Calculations on calcium palladium phosphide (CaPd₂P₂) [Fmmm, #69] with DFT (PBEsol) yield a calculated bandgap of 0.00 eV. Measurements on CaPd2P2 (ThCr2Si2 type, I4/mmm) find a band gap of 0 eV (a metal, no gap).
With hybrid DFT (HSE06), we obtain for tetragonal lead titanate [P4mm, #99] (at a pressure of 10 GPa) a calculated bandgap of 2.67 eV.
With hybrid DFT (HSE06), we obtain for B3 beryllium selenide (at a pressure of 5 GPa) a calculated bandgap of 3.35 eV. In the lab, BeSe (adamantine, F-43m) at ambient pressure shows a band gap of 4.3 eV (300 K).
Calculations on CaZn2Sb2 [P-3m1] (at 1.5 GPa) with DFT (PBEsol) yield a calculated bandgap of 0.00 eV. Experimentally, CaZn2Sb2 (P-3m1) at ambient pressure has a band gap of 0.26 eV (polycrystal, thermal gap from the Seebeck maximum).
Calculations on α-germanium telluride with GW (G₀W₀@PBE) yield a calculated bandgap of 0.46 eV. In the lab, GeTe (R3m) shows a band gap of 0.6 eV (distorted rock salt).
With RPBE, we obtain for lithium calcium lead oxide (Li₂CaPbO₄) [I4̄2m, #121] a calculated bandgap of 1.60 eV.
With PBE0@PBE, we obtain for antifluorite K2Se [Fm-3m] (at 1 GPa) a calculated bandgap of 3.91 eV.
With GW (G₀W₀@PBE), we obtain for rock salt rubidium bromide (at a pressure of 1.5 GPa) a calculated bandgap of 6.96 eV. In experiments on RbBr (Fm-3m) at ambient pressure, the band gap is 7.7 eV (single crystal).
Calculations on InAlP2 [P3m1] (-1.5% biaxial strain in the (0001) plane) with B3LYP yield a calculated bandgap of 2.61 eV. As measured, Al0.5In0.5P (alloy, F-43m) has a smallest direct gap of 2.61 eV (film, 6e+17 carriers per cm³, p-type cladding layer in laser structure, photoreflectance).
Calculations on Zn₂SeTe [P4̄m2, #115] (-3.6% biaxial strain parallel to (001), zero out-of-plane strain) with PBE0@PBE yield a calculated bandgap of 2.74 eV. In the lab, unstrained ZnSe0.5Te0.5 (alloy, F-43m) shows a band gap of 2.3 eV.
With DFT (PBE), we obtain for diamond (carbon) (-1% equibiaxial strain in (001)) a calculated bandgap of 4.00 eV. Experimentally, unstrained C (diamond II, Fd-3m) has a band gap of 5.47 eV.
Calculations on Ti3NbCN3 [P4mm] with DFT-LDA yield a calculated bandgap of 0.00 eV.
Calculations on Heusler TiRu₂Al [Fm3̄m, #225] (in the WRu₂Al lattice) with DFT (PBE) yield a calculated bandgap of 0.00 eV.
Calculations on antifluorite potassium telluride (at a pressure of 4.5 GPa) with DFT (PBEsol) yield a calculated bandgap of 2.59 eV.
Calculations on cesium sodium chloride (CsNaCl₂) [P4/mmm, #123] with HSE06@PBE yield a calculated bandgap of 5.02 eV.
Calculations on Ta3HfC4 [P4/mmm] (on the lattice of Ta3TiC4) with DFT (PBE) yield a calculated bandgap of 0.00 eV.